{"compound": "WMoS4", "space_group": "Cm", "method": "HSE06@PBE", "calculated smallest valence-to-conduction band gap at the same k-point [eV]": 2.128, "experiment": "WMoS4 (alloy, P63/mmc): smallest direct gap 1.92 eV (80 K, reflectance)"}
{"compound": "InGaSeTe", "space_group": "R3m", "system": "freestanding sheet, 4 layers", "method": "HSE06@PBE", "calculated smallest valence-to-conduction band gap at the same k-point [eV]": 0.626}
{"compound": "orthorhombic CaCl2", "space_group": "Pnnm", "method": "HSE06@PBE", "calculated smallest valence-to-conduction band gap at the same k-point [eV]": 7.140, "experiment": "band gap 10.5 eV (single crystal, XPS and quantum yield)"}
{"compound": "CdTeMoO6", "space_group": "P-42_1m", "system": "freestanding sheet, 2 layers", "method": "PBE0@PBE", "calculated smallest valence-to-conduction band gap at the same k-point [eV]": 5.361, "experiment": "bulk CdTeMoO6 (tetragonal, P-421m): band gap 3.59 eV"}